Calculated properties

Crystal, Symmetry, System, Functional, Remark, Result, experiment
2H-BaNiO₃, P6₃/mmc, "Lu-on-Ba substitution, 1/6 substitution", HSE06, -, lattice parameter a 5.583 angstrom; c-axis lattice parameter 4.838 angstrom; volumetric strain based on volume per atom -0.501 %, -
monoclinic AuAlS₂, C2/c, "(001) surface, 11.7-Å-thick slab", mTASK, -, electron affinity 2.75 eV, -
rhombohedral InAlO₃, R3c, "(112̄0) surface, 5.1-Å-thick slab", r²SCAN+D3(BJ)-ATM, doubtful: it includes the strain energy of another functional's geometry, surface energy per unit area 1.56 J/m², -
triclinic Ag₄Cu₅, P1̄, -, HSE06, -, calculated energy gap 0.00 eV, -
tetragonal Mg₆RhAg, I4/mmm, -, r2SCAN, -, electronic density of states near the Fermi level (within about 0.4 eV) 0.330 states/eV per atom, -
NbPd6Sn, P4/mmm, "neutral Nb vacancy, 32-atom cell", PBEsol, -, electronic density of states near the Fermi level (within about 0.4 eV) 0.392 states/eV per atom, -
orthorhombic ordered In₀.₇₅Ga₀.₂₅P, Pmm2, "neutral In-on-Ga antisite, 32 atoms/cell", HSE06, -, calculated maximum gap around the Fermi energy 1.615 eV; calculated HOMO-LUMO energy gap ΔE_HL 1.615 eV, "In0.75Ga0.25P (P63mc): band gap 1.6 eV (nanostructure, 10 K, photoluminescence assigned to band-to-band emission)"
cubic Rb₃RhH₆, Fm3̄m, "(110) surface, 9.1-Å-thick slab", optB86b-vdW, -, calculated minimum direct energy gap 1.434 eV, -